Simulation summary

Within revPBE, NaCl-type lanthanum monoarsenide (biaxial ε_∥ = +4.5%, (001) plane) (remark: doubtful) is found to have a density of states within about 0.2 eV of the Fermi level of 0.056 states/eV per atom.
La2RuTiO6 (space group Fm-3m) (at 5 gigapascals) was studied in PBE0, where its theoretical band gap equals 1.77 eV.
Within PET-OMat-S (machine-learned potential), WAl4 (space group Cm) (biaxial ε_∥ = -0.5%, (010) plane) is found to have a volume of 16.0 Å³/atom.
When ZrCo2 (Fd-3m) is measured, the volume is 13.89 Å³/atom (diffraction). ZrCo2 (space group Fd-3m) was studied in SevenNet-0 (machine-learned potential), where its volume equals 13.8 Å³/atom.
Within r2SCAN, SnPbHf2O6 (space group Amm2) is found to have a mean electron mass of 0.35 m_e.
Within r2SCAN, BeZn3Te4 (space group P3m1) (+5.4% shear strain between [1-100] and [0001]) is found to have a theoretical smallest direct gap of 2.089 eV.
SnPtS3Se (space group P3m1) (biaxial ε_∥ = -0.8%, (0001) plane) was studied in optB88-vdW, where its energy relative to the unstrained cell equals 1.536 meV/atom and its mean in-plane stress, positive in tension equals -1.388 GPa.
In experiments on ZnS (P63mc), the band gap is 3.91 eV (2H, 2 K, gap at Gamma). Within PBE0@PBE, 2H-zinc(II) sulfide (initial structure: wurtzite) is found to have a theoretical band gap of 4.23 eV.
Within LDA, Na2F (space group P-3m1) is found to have a density of states within about 0.2 eV of the Fermi level of 0.154 states/eV per atom and a mean Fermi velocity of 8.265 10⁵ m/s.
GeBiSb3Te7 (space group P3m1) (biaxial ε_∥ = -2.4%, (0001) plane) was studied in rev-vdW-DF2, where its lattice constant a equals 4.222 Å, its lattice constant c equals 24.40 Å, its density equals 6.789 g/cm³, its mean distance to the nearest neighbour equals 3.018 Å, its shortest distance from Sb to its first shell of neighbours equals 3.001 Å and its longest distance from Sb to its first shell of neighbours equals 3.178 Å.
Within r2SCAN, ordered Sn0.5Ge0.5N (space group Ima2) is found to have a lattice constant a of 5.664 Å, a lattice constant b of 7.734 Å, a lattice constant c of 5.093 Å, a density of 6.531 g/cm³, a mean distance to the nearest neighbour of 1.954 Å and a shortest distance from Ge to its first shell of neighbours of 1.828 Å.
In experiments on SbI3Cl8 (P-1), a = 7.09 Å (single crystal, single-crystal X-ray diffraction, on the paper's own axes). Within PBE+D3(BJ), SbI3Cl8 (space group P-1) (+0.5% [100] uniaxial strain) is found to have a lattice constant a of 7.142 Å, a lattice constant b of 7.116 Å, a lattice constant c of 7.696 Å, a density of 3.397 g/cm³, a mean distance to the nearest neighbour of 2.448 Å and a shortest distance from I to its first shell of neighbours of 2.386 Å.